First-principles data

With HSE06, we obtain for a sheet of Bi2O2ClBr (+1% biaxial strain in its plane) an electron affinity (EA) of 4.73 eV.
Calculations on Sr2CoH5 (space group I4mm) with LDA (remark: without LO-TO splitting) yield a top zone-centre optical mode of 1750 cm-1.
With mBJ, we obtain for PbS (space group Cmcm) (at 6 GPa) (remark: doubtful) a k (589 nm) of 0.344.
With PBEsol, we obtain for Cr3Sn (space group Pm-3n) (remark: without LO-TO splitting) a top zone-centre optical mode of 300 cm-1.
With MS0, we obtain for Ni9ZnBi2 (space group P4/mmm) (remark: doubtful) a formation energy of 0.09 eV/atom.
With PBEsol, we obtain for Sn4Pb2Se3Te3 (space group P2/m) (at 2 GPa) an average volume per atom of 28.3 Å^3/atom.
With PBEsol, we obtain for CaIn2SnO6 (space group R-3) a calculated band gap of 2.30 eV.
Calculations on Hf2VSe4Te2 (space group P3m1) (on the lattice of Mo2VSe4Te2) with rev-vdW-DF2 yield an average DOS within approximately ±0.2 eV of the Fermi level of 0.497 states/eV per atom, a spin polarization near the Fermi level of -3.29 % and a largest single-site spin moment (m_max) of 0.795 μ_B.
With PBEsol, we obtain for LaIr2Ga2 (space group I4/mmm) an average volume per atom of 18.4 Å^3/atom.
With PET-OMat-S (machine-learned potential), we obtain for Hf2TiMo3C2 (space group P3m1) an average volume per atom of 15.0 Å^3/atom.
With r2SCAN, we obtain for Ba4Zr3TiO12 (space group P4/mmm) (at 2 GPa) (remark: doubtful) a hole conductivity effective mass (directional harmonic mean) of 1.463 m0.
Calculations on NaSbO3 (space group Cmcm) (+1% uniaxial strain along [010]) with r2SCAN yield an average volume per atom of 11.5 Å^3/atom. In experiments on unstrained NaSbO3 (R-3), the volume is 12.92 Å³/atom (diffraction).